Simulation summary

- Ru4Ge3C (space group R3), +1.5% strain along [0001], no Poisson relaxation: HSE06@PBE (remark: doubtful: the step to a band edge, which was taken from another method's bands, may not hold here) computed direct band gap 0.557 eV
- MgZnGe2O6 (space group C2/c), lattice fixed to that of MgZnSi2O6: hybrid DFT (HSE06) computed direct band gap 4.851 eV
- In3GaTe2S2 (space group P3m1), +1.5% biaxial strain in the (0001) plane: PBE0@PBE computed direct band gap 1.280 eV
- KSbSe2 (space group P2/c), +3% uniaxial deformation along [001]: HSE06@PBE computed direct band gap 1.896 eV
- WMoTe4 (space group Pmma), +1% strain along [001], no Poisson relaxation: PBE0@PBE computed direct band gap 1.947 eV
- lead monoxide, sheet, strained +1% along both in-plane axes: DFT (LDA) computed direct band gap 2.483 eV
- GeSi7 (space group R3m): hybrid DFT (HSE06) computed direct band gap 2.069 eV
- WSSe, sheet, strained -1% along both in-plane axes: DFT-PBE computed direct band gap 1.691 eV
- Sc5BN6 (space group R32): r2SCAN+rVV10 computed direct band gap 2.442 eV
- Ge4SSe3 (space group Pm), +1% uniaxial strain along [001], other dimensions held: HSE06@PBE computed direct band gap 1.448 eV
- Cs3HI2 (space group P4/mmm): DFT (LDA) computed direct band gap 2.770 eV
- γ-phosphorus(V) nitride, -3.6% isotropic strain within the (001) plane: HSE06@PBE computed direct band gap 4.555 eV
- calcium dichloride (space group Fm-3m), +2.25% shear, axes [110] and [001]: HSE06@PBE computed direct band gap 6.414 eV [experiment: unstrained CaCl2 (Pnnm): band gap = 10.5 eV (single crystal, XPS and quantum yield)]
- titania (space group Fm-3m), lattice fixed to that of HfO2: hybrid DFT (HSE06) computed direct band gap 2.836 eV [experiment: unstrained TiO2 (anatase, I41/amd): smallest direct gap = 3.98 eV (experiment quoted from earlier work)]
- Pb2ZrTiO6 (space group Pmm2): HSE03 computed direct band gap 3.458 eV
- 2H-SiC (space group P63mc), -3% uniaxial strain along [1-100]: HSE06@PBE computed direct band gap 5.044 eV [experiment: unstrained SiC (3C, F-43m): smallest direct gap = 6.0 eV (298 K)]
- As2SiO5 (space group Cmc21): PBE0@PBE computed direct band gap 5.497 eV
- Zr3SiO8 (space group Pmm2), on the lattice of Zr3TiO8: DFT (LDA) computed direct band gap 2.329 eV
- Ge2SiN4 (space group Pm), +2% uniaxial deformation along [010]: DFT (LDA) computed direct band gap 3.066 eV
- Cd6HgSeTe6 (space group Cm): DFT (r2SCAN) computed direct band gap 0.779 eV
- CsRbCl8 (space group Pc), +1.5% isotropic strain within the (100) plane: DFT (r2SCAN) computed direct band gap 2.734 eV
- rock-salt magnesium telluride: GW (G0W0 from PBEsol) computed direct band gap 3.134 eV [experiment: MgTe (F-43m): band gap = 3.5 eV (quoted in the Experimental column of Table 1)]
- Hf2N2O (space group C2/c), -3% biaxial strain in the (001) plane, other dimensions held: DFT (r2SCAN) computed direct band gap 2.560 eV
- Cs3RbF4 (space group Cmmm): DFT (LDA) computed direct band gap 4.897 eV